Computed values

formula  symmetry  system  functional  remark  result  experiment
NbTi3Ge4  Pmmm  +1.5% shear strain between [100] and [001]  GGA-PBEsol  -  mean distance to the nearest neighbour 2.585 Å; shortest distance from Ti to its first shell of neighbours 2.562 Å; longest distance from Ti to its first shell of neighbours 3.003 Å  -
rhombohedral PtTe  R$\bar{3}$m  +1% (0001) biaxial strain  PBE+D3(BJ)  -  lattice constant a 4.005 Å; lattice constant c 19.42 Å; density 11.92 g/cm³; mean distance to the nearest neighbour 2.613 Å; shortest distance from Te to its first shell of neighbours 2.613 Å; longest distance from Te to its first shell of neighbours 2.613 Å  unstrained PtTe (ZrCl-type rhombohedral, R-3m): a = 3.961, c = 19.815 Å (200 K, hexagonal setting, single crystal x-ray diffraction)
cubic NbW  Pm$\bar{3}$m  -  GGA-PBEsol  -  volume 16.4 Å³/atom  -
tetragonal Cu$_{2}$S$_{4}$TiZn  I$\bar{4}$2m  -  GGA-PBEsol  -  formation energy -0.77 eV/atom  -
rhombohedral HgMnSSe  R3m  -  GGA-PBEsol  -  density 7.531 g/cm³; mean distance to the nearest neighbour 2.572 Å; lattice constant a 3.281 Å; lattice constant c 26.01 Å; mean distance from the Hg site to its 6 nearest neighbours 3.281 Å  -
In  I4/mmm  +3% biaxial strain in the (001) plane  GGA-PBE  -  volume 28.2 Å³/atom  unstrained In (I4/mmm): volume 25.49 Å³/atom (diffraction)
hexagonal AsBaHg  P6$_{3}$/mmc  -  PET-OMAD-S (machine-learned potential)  -  elastic constant C11 47.16 GPa; elastic constant C12 48.46 GPa; elastic constant C13 26.39 GPa; elastic constant C33 43.29 GPa; elastic constant C44 20.44 GPa  -
trigonal Ge$_{3}$Si$_{2}$Sn$_{3}$  P3m1  pressurized to 1.5 GPa  r²SCAN  -  calculated band gap 0.00 eV  -
trigonal Al$_{3}$AsNP  P3m1  -  GGA-PBEsol  -  lattice constant a 3.650 Å; lattice constant c 9.118 Å; density 3.170 g/cm³; mean distance to the nearest neighbour 2.158 Å  -
cubic Co$_{2}$MoTi  Fm$\bar{3}$m  -  GGA-PBE  -  formation energy -0.09 eV/atom  -
tetragonal AgCuGa$_{2}$Se$_{4}$  I$\bar{4}$  -  HSE  -  calculated band gap 1.30 eV  -
orthorhombic AlAsGaSb  Pmm2  -  GGA-PBE  -  shear modulus (Hill average) 33.85 GPa; Young's modulus (Hill average) 83.85 GPa; Poisson's ratio (Hill average) 0.238; Vickers hardness (empirical estimate) 5.112 GPa; longitudinal speed of sound in a polycrystal 4.675 km/s; transverse speed of sound in a polycrystal 2.740 km/s  -
BN  P-6m2  at 1.5 GPa  rev-vdW-DF2  -  volume 8.5 Å³/atom  BN (F-43m) at ambient pressure: volume 5.91 Å³/atom (diffraction)
monoclinic Ge$_{5}$N$_{8}$Si  Pm  +1.6% (001) biaxial strain  B3LYP  -  calculated smallest direct gap 4.286 eV  -
rhombohedral Li$_{2}$PdPtZn$_{4}$  R$\bar{3}$m  -  GGA-PBEsol  -  lowest optical phonon at the zone centre (negative if imaginary) 79.77 cm⁻¹  -
rhombohedral B$_{4}$Ge  R$\bar{3}$m  -  LAK  doubtful  density of states within about 0.4 eV of the Fermi level 0.020 states/eV per atom  -